- cubic Ag32ZrSc31 [Im-3m, #229]: r2SCAN (remark: the magnetic order is undecided) net moment 0.0 μB/atom
- black dioptase (CuSiO3) [R-3, #148]: r2SCAN+U+rVV10 calculated band gap 2.6 eV; vs measured: band gap 3.52 eV (dehydrated dioptase, powder, 300 K, UV-VIS reflectance)
- tetragonal SnBeAg2S4 [I-42m, #121]: HSE06 calculated band gap 1.5 eV
- hexagonal MoS2 [P63/mmc, #194], chlorine substitutional on sulfur: the study of a defect in HSE06 (with r2SCAN+rVV10's lattice and size correction) defect's deepest level by HSE06, from the nearer band edge 0.59 eV, Cl's donor level below the conduction-band bottom, by HSE06 0.59 eV
- tetragonal Ga2SiTe [I-42d, #122]: r2SCANh energy of formation -0.2 eV/atom
- purple bronze Mo6TlO17: r2SCAN volume 16 Å³/atom
- Sr2CdWO6 [P21/c]: r2SCAN+rVV10 net moment 0.0 μB/atom
- orthorhombic TcSrO3 [Pnma, #62]: r2SCAN shear modulus 80 GPa, Young's modulus 210 GPa